When a S<sub>P</sub> center in Sr<sub>3</sub>BPO<sub>3</sub> (space group #194) (x_S = 12.5%) is calculated with HSEsol, the calculated widest gap near the Fermi level is 2.319 eV, the calculated gap between filled and empty levels is 0.000 eV, the net spin moment of the cell is 1 μB and the largest spin moment on one atom is 0.011 μB.
When a Cd<sub>Hg</sub> center (next to 4 Te) in Hg<sub>3</sub>STe<sub>2</sub> (space group #156) (1 in every 12 substituted) is calculated with r2SCAN0, the calculated widest gap near the Fermi level is 0.649 eV and the calculated gap between filled and empty levels is 0.649 eV.
We ran DFT-LDA on an Al<sub>Ge</sub> center (site 1 of 9) in ordered Ge<sub>0.75</sub>Si<sub>0.25</sub> (space group #1) (1 in every 27 substituted) and found that its calculated widest gap near the Fermi level is 0.295 eV and its calculated gap between filled and empty levels is 0.000 eV.
When a Ta<sub>Mo</sub> center (site 3 of 3) in ordered W<sub>0.25</sub>Mo<sub>0.75</sub>S<sub>1.5</sub>Se<sub>0.5</sub> (space group #8) (1 in every 6 substituted) is calculated with DFT (PBE), the calculated widest gap near the Fermi level is 0.401 eV and the calculated gap between filled and empty levels is 0.000 eV.
When a Cs<sub>K</sub> center in KAlF<sub>4</sub> (potassium aluminium tetrafluoride) (space group #119) (1 in every 8 substituted) is calculated with HSE06@PBE, the calculated widest gap near the Fermi level is 8.632 eV and the calculated gap between filled and empty levels is 8.632 eV.
We ran DFT (PBEsol) on a neutral N<sub>i</sub> center in willemite-II trisilicon tetranitride (space group #220) (supercell of 28 atoms) and found that its calculated widest gap near the Fermi level is 1.565 eV and its calculated gap between filled and empty levels is 0.380 eV. As measured, undoped Si3N4 (cubic spinel, Fd-3m) has a band gap of 4.8 eV (powder, soft X-ray absorption and emission spectroscopy).
When Ti<sub>6</sub>Si<sub>6</sub>C<sub>11</sub>As (space group #8) (close dopant pair) is calculated with HSE06+D3(BJ), the calculated widest gap near the Fermi level is 1.057 eV and the calculated gap between filled and empty levels is 0.138 eV.
We ran HSE06@PBE on a neutral V<sub>Te</sub> center (next to 4 Cd) in Cd<sub>2</sub>ZnTe<sub>3</sub> (space group #156) (supercell of 24 atoms) and found that its calculated widest gap near the Fermi level is 1.463 eV and its calculated gap between filled and empty levels is 1.463 eV.
We ran MS2 on SnMoS<sub>4</sub> (space group #187) and found that its calculated widest gap near the Fermi level is 0.206 eV and its calculated gap between filled and empty levels is 0.206 eV.
When a neutral Li interstitial in Li2CrO4 (space group Cmcm) (28-atom cell) is calculated with r2SCAN+rVV10, the calculated widest gap near the Fermi level is 2.386 eV and the calculated gap between filled and empty levels is 0.000 eV.
When a Si<sub>Ga</sub> center in ordered In<sub>0.5</sub>Ga<sub>0.25</sub>Al<sub>0.25</sub>N (space group #82) (1 in every 4 substituted) is calculated with DFT (PBEsol), the calculated widest gap near the Fermi level is 1.015 eV and the calculated gap between filled and empty levels is 0.000 eV.
When a neutral V<sub>S</sub> center (site 1 of 3) in SnSSe (space group #156) (supercell of 36 atoms) is calculated with HSE06@PBE, the calculated widest gap near the Fermi level is 1.085 eV and the calculated gap between filled and empty levels is 1.085 eV. Experimentally, SnSSe (alloy, P-3m1) has a band gap of 1.59 eV (nanostructure, diffuse reflectance).
We ran HSE06@PBE on a neutral N<sub>i</sub> center in GaAl<sub>2</sub>BN<sub>4</sub> (space group #39) (supercell of 32 atoms) and found that its calculated widest gap near the Fermi level is 2.584 eV, its calculated gap between filled and empty levels is 2.584 eV, its net spin moment of the cell is 1 μB and its largest spin moment on one atom is 0.252 μB.
When a N<sub>C</sub> center (site 2 of 6) in HfSi<sub>5</sub>C<sub>6</sub> (space group #6) (1 in every 12 substituted) is calculated with DFT (r2SCAN), the calculated widest gap near the Fermi level is 1.298 eV and the calculated gap between filled and empty levels is 0.000 eV.
We ran DFT (PBE) on an Al<sub>Zn</sub> center in BeZnSe<sub>2</sub> (space group #122) (1 in every 8 substituted) (remark: doubtful: the moment doesn't fit the electron count, so bands are partly filled on this k-mesh) and found that its calculated widest gap near the Fermi level is 2.233 eV and its calculated gap between filled and empty levels is 0.000 eV.
When a neutral V<sub>O</sub> center in LaOI (lanthanum oxide iodide) (space group #129) (supercell of 24 atoms) is calculated with DFT (PBEsol), the calculated widest gap near the Fermi level is 2.420 eV and the calculated gap between filled and empty levels is 0.805 eV. In experiments on undoped LaOI (P4/nmm), the band gap is 4.82 eV (powder, diffuse reflectance).
We ran DFT (PBE) on a neutral V<sub>Ta</sub> center in KTaO<sub>3</sub> (potassium metatantalate) (space group #221) (supercell of 40 atoms) (remark: doubtful: the moment doesn't fit the electron count, so bands are partly filled on this k-mesh) and found that its calculated widest gap near the Fermi level is 1.741 eV and its calculated gap between filled and empty levels is 0.000 eV. Experiment gives undoped KTaO3 (Pm-3m) a band gap of 3.55 eV (295 K, spectroscopic ellipsometry).
We ran HSE06@PBE on a neutral V<sub>Pt</sub> center in vacancy-ordered double perovskite rubidium chloroplatinate (space group #225) (supercell of 36 atoms) and found that its calculated widest gap near the Fermi level is 2.194 eV and its calculated gap between filled and empty levels is 2.194 eV.
When GaSc<sub>3</sub>O<sub>6</sub> (space group #148) is calculated with DFT (PBE), the calculated widest gap near the Fermi level is 4.229 eV and the calculated gap between filled and empty levels is 4.229 eV.
We ran DFT (PBE) on an Al<sub>Pb</sub> center in La<sub>2</sub>PbS<sub>4</sub> (space group #122) (1 in every 4 substituted) and found that its calculated widest gap near the Fermi level is 1.625 eV and its calculated gap between filled and empty levels is 0.000 eV.
We ran DFT (r2SCAN) on Cs<sub>2</sub>ReCl<sub>6</sub> (cesium hexachlororhenate(IV)) (space group #225) and found that its calculated widest gap near the Fermi level is 1.881 eV and its calculated gap between filled and empty levels is 1.881 eV.
When a neutral V<sub>Y</sub> center (site 2 of 3) in LaY<sub>3</sub>O<sub>6</sub> (space group #156) (supercell of 30 atoms) is calculated with B3LYP+D3(BJ), the calculated widest gap near the Fermi level is 4.648 eV, the calculated gap between filled and empty levels is 0.952 eV, the net spin moment of the cell is 3 μB and the largest spin moment on one atom is 0.604 μB.
When YInN<sub>2</sub> (space group #129) is calculated with DFT-LDA, the calculated widest gap near the Fermi level is 0.636 eV and the calculated gap between filled and empty levels is 0.636 eV.
We ran DFT-LDA on a neutral Cu<sub>i</sub> center in ordered Sn<sub>0.5</sub>Ge<sub>0.5</sub>O (space group #129) (supercell of 32 atoms) and found that its calculated widest gap near the Fermi level is 0.290 eV and its calculated gap between filled and empty levels is 0.000 eV.